First-principles data

crystal & symmetry & case & theory & remark & result & lab value \\
\hline
trigonal Sn2HgSe3 & P-3m1 & - & PET-OMat-S (machine-learned potential) & - & volume per atom 27 A^3/atom & - \\
hexagonal graphite (C) & - & -2.4% isotropic strain within the (0001) plane & GFN1-xTB (tight binding) & - & frequency of the lowest Γ-point optical mode (negative values denote imaginary frequencies) 20.81 cm⁻¹ & - \\
hexagonal Sc2CuSiN4 & P-6m2 & - & LAK & - & D(E) averaged from about 0.2 eV below to about 0.2 eV above EF 0.477 states/eV per atom & - \\
tetragonal Mo4N3 & I4/mmm & - & AM05 & - & volume per atom 11 A^3/atom & - \\
thortveitite-type In2Si2O7 & - & - & DFT (LDA) & - & electron effective mass 0.37 mₑ & - \\
tetragonal LiCaSb & P4/nmm & +2% isotropic strain within the (001) plane & DFT-PBEsol & - & strain energy per atom 3.992 meV atom⁻¹; half-trace of the in-plane stress tensor (compression negative) 1.338 GPa & - \\
β-BiF3 & - & +2% (001) biaxial strain, out-of-plane dimension fixed & DFT-PBEsol & - & mean nearest-neighbour (NN) spacing 2.327 Å; shortest bond length from Bi to its first coordination sphere 2.316 Å; distance from bismuth to the furthest atom in its first coordination sphere 2.647 Å & - \\
Ga5PAs4 & I-4 & -0.75% biaxial strain in the (001) plane & WC & - & volume per atom 22 A^3/atom & - \\
cubic Ba2BiTaO6 & Fm-3m & - & DFT-PBE & - & volume per atom 16 A^3/atom & - \\
tetragonal SrPr2CoO5 & I4/mcm & - & PBE+U & - & a 6.780 Å; length of lattice vector c 11.59 Å & - \\
hexagonal TaSiC2 & P6_3mc & - & DFT-PBEsol & - & volume per atom 12 A^3/atom & - \\
orthorhombic SiSe2 & Ibam & -0.75% biaxial strain in the (001) plane & r²SCAN+D3(BJ) & - & a 5.900 Å; lattice parameter b 9.599 Å; length of lattice vector c 5.841 Å; theoretical density 3.736 g/cc; mean nearest-neighbour (NN) spacing 2.280 Å; shortest bond length from Si to its first coordination sphere 2.280 Å & SiSe2 (Ibam): a = 5.76, b = 6.03, c = 9.76 Å (diffraction, on the paper's own axes); unstrained SiSe2 (Ibam): density 3.65 g/cm³ \\
W3MoO12 & I4mm & - & DFT-PBEsol & - & volume per atom 14 A^3/atom & - \\
Pb3ZnO4 & Cm & - & HSE06@PBE & - & calculated Eg 1.6 eV & - \\
monoclinic CoPd2NiGe4 & Pm & -1.5% axial strain in the [001] direction & SevenNet-0 (machine-learned potential) & doubtful: it relaxed to a cell whose proportions differ from the given one's by over 8% & strain energy per atom 0.614 meV atom⁻¹; longitudinal stress in uniaxial tension (+) or compression (−) -0.838 GPa & - \\
half-Heusler LuNiBi & - & -1% isotropic strain within the (001) plane & MACE-MPA-0+D3(BJ) (machine-learned potential) & - & frequency of the lowest Γ-point optical mode (negative values denote imaginary frequencies) 132.5 cm⁻¹ & - \\